Calculated properties

ordered In0.4Ga0.6As [R3m, rhombohedral], in the In2Ga3P5 lattice
functional: DFT (LDA)
calculated bandgap: 0.28 eV
observed: In0.4Ga0.6As (alloy, F-43m): band gap = 0.9 eV (polycrystal, direct, n-type, extrapolated to 0 K, optical absorption)

Pb2SSe [C2/m]
functional: mBJ
calculated bandgap: 1.08 eV
observed: PbS0.5Se0.5 (alloy, Fm-3m): band gap = 0.33 eV (300 K)